Simulation summary

With GGA-PBEsol, we obtain for the (010) surface of ZrTiO4 (space group Pc) (9.9 Å film) an ionization energy of 7.6 eV. With GGA-PBEsol, we obtain for the (110) surface plane of tungsten molybdenum silicide WMoSi₄ (space group Imma) (5.9 Å thick film) a mean distance to the nearest neighbour of 2.425 Å, a distance between the film's outermost nuclei of 5.346 Å and a shortest distance between two atoms of 2.335 Å. With GGA-PBEsol, we obtain for the (010) surface of TiNbCN (space group C2/m) (6.1 Å film) a surface energy of 3.2 J/m². Calculations on HfTiGe₂Si₂ (space group F222) with GGA-PBEsol yield a volume of 16 Å³ per atom. With r²SCAN+D3(BJ), we obtain for the (10-10) surface of wurtzite AlAs (space group P63mc) (3.5 Å film) (remark: doubtful: it includes the strain energy of another functional's geometry) a surface energy of 0.7 J/m². Calculations on a Mo_{W} center in a sheet of tungsten selenide WSe₂ (sublattice concentration 1/12) with GGA-PBE yield an electron affinity of 3.5 eV. Calculations on the hafnium vanadium nitride HfVN₂ (space group Pmmn) with PET-OMat-S (machine-learned potential) yield a volume of 10 Å³ per atom. Calculations on a Zn_{Li} center (site 4 of 6) in Li₁₁Mg intermetallic (space group P6̄m2) (sublattice concentration 1/44) with PET-OMAD-S (machine-learned potential) yield a substitution energy of -0.1 eV. With PBE+D3(BJ), we obtain for a sheet of SnPtSSe3 (space group Pm) (2 layers) a cleavage energy of 0.5 J/m². Calculations on the (100) surface of LiMnAs (space group P4/nmm) (7.6 Å film) with GGA-PBEsol (remark: not the ground state) yield a mean distance to the nearest neighbour of 2.396 Å, a distance between the film's outermost nuclei of 6.287 Å and a shortest distance between two atoms of 2.308 Å. Calculations on a neutral Va_{Cl} center in rock-salt LiCl (space group Fm3̄m) (32-atom simulation cell, Li-rich chemical potentials) with PBE+D3 (remark: doubtful: it includes the strain energy of another functional's geometry) yield a formation energy of 1.0 eV. Calculations on the barium germanide BaGe₅ (space group Imma) with GGA-PBEsol yield a lattice constant a of 4.859 Å, a lattice constant b of 8.266 Å and a lattice constant c of 13.58 Å. Experiment gives BaGe5 (Imma) a = 4.873, b = 8.342, c = 13.72 Å (293 K, diffraction, on the paper's own axes).